First-principles data

orthorhombic YPd (space group Cmcm), -1.2% uniaxial strain along [010] | MEAM (force field) | volume 21.6 Å^3/atom
orthorhombic CdAu5Ag2 (space group Immm) | HSE12s | N(E) within ~0.4 eV of E_F 0.251 states/eV per atom | Au3Ag–Cd3Ag mixing energy (Cmmm endmembers as reference) -70.24 meV/atom
trigonal Al6P3As2Sb (space group P3m1), on the lattice of Ga6P3As2Sb | r²SCAN | calculated min. direct gap 0.908 eV
NbV2Mn3Al6 (space group Imm2) | HISS (remark: doubtful) | hole conductivity effective mass (directional harmonic mean) 0.323 m₀
tetragonal AgHg2AlTe4 (space group I-42m), at 1.5 GPa | PET-MAD-S 1.6+D3(BJ) (machine-learned potential) (remark: without LO-TO splitting) | maximum zone-center phonon frequency (no LO-TO splitting) 311 cm^-1
monoclinic Rb2AcBiS4 (space group P2/m), at 2 GPa | HSE06 | calculated electronic band gap 2.64 eV
YCuC2 (space group Amm2) | HSE06 | calculated electronic band gap 0.00 eV
rhombohedral ordered InSe0.5S0.5 (space group R3m) | PET-MAD-S 1.6+D3(BJ) (machine-learned potential) | second-order elastic constant C44 10.33 GPa | isotropic Poisson ratio (VRH) 0.276
monoclinic Sr2Sc3InO8 (space group Cm), +2.25% biaxial strain in the (100) plane | HSE06+BSE | E_B of the lowest-lying direct exciton 0.546 eV | refractive index n at 589 nm with electron-hole interaction 2.127
tetragonal ordered CsSrSb0.5As0.5 (space group P4mm) | GGA-PBEsol | lowest optical phonon frequency at Γ (imaginary shown as negative) 26.63 cm^-1
trigonal Fe5Ge (space group P-3m1) | LDA | calculated electronic band gap 0.00 eV
orthorhombic TaNi5 (space group Cmmm) | PBEsol+DMFT | largest paramagnetic-state d-shell local moment at long times 0.102 Bohr magnetons | maximum instantaneous local moment of a d shell 1.030 Bohr magnetons | quasi-particle mass in units of the bare band mass 1.419
Pb6Se2S3 (space group C2) | HSE06 | ΔH_f -0.42 eV/atom
tetragonal CaPdN (space group P42/mmc) | HSE06 | N(E) within ~0.2 eV of E_F 0.357 states/eV per atom
orthorhombic ordered HgS0.25Te0.75 (space group Pmm2), on the lattice of Cd4STe3 | r²SCAN | average nearest-neighbor distance 2.701 Å | average nearest-neighbor distance at the 4-coordinate Hg site 2.769 Å
MoWS4 (space group P-6m2) | GFN1-xTB (tight binding) (remark: doubtful: it relaxed to a cell whose proportions differ from the given one's by over 8%) | frequency of the highest optical mode at Γ in the computed cell 444.9 cm^-1
cubic Ba2TiSnS6 (space group Fm-3m) | GGA-PBEsol | bulk elastic modulus 71 GPa
L12 niobium trialuminide | GGA-PBEsol | N(E) within ~0.2 eV of E_F 0.548 states/eV per atom | average v_F 5.319 10⁵ m/s | G_H 69.33 GPa | E_Hill 176.6 GPa | second-order elastic constant C11 184.1 GPa | second-order elastic constant C12 103.1 GPa
monoclinic PdPt2TeS5 (space group Cm) | LDA | volume 18.2 Å^3/atom
tetragonal CsZn4BiAs2 (space group P4/mmm) | HISS+SOC | volume 25.5 Å^3/atom
monoclinic Fe6Co4MnNi (space group C2/m) | LDA | total magnetic moment per atom 2.09 Bohr magnetons per atom
ScNiF6 (space group R-3) | r²SCAN | ΔH_f -3.06 eV/atom
chalcopyrite magnesium silicon phosphide, -0.75% uniaxial strain along [001] | GLLB-SC | calculated electronic band gap 2.41 eV [experiment: unstrained MgSiP2 (I-42d): band gap 2.2 eV]
Ca2La4Pd3Pt3 (space group I4/mmm) | LDA (remark: doubtful: it includes the strain energy of another functional's geometry) | ΔH_f -0.82 eV/atom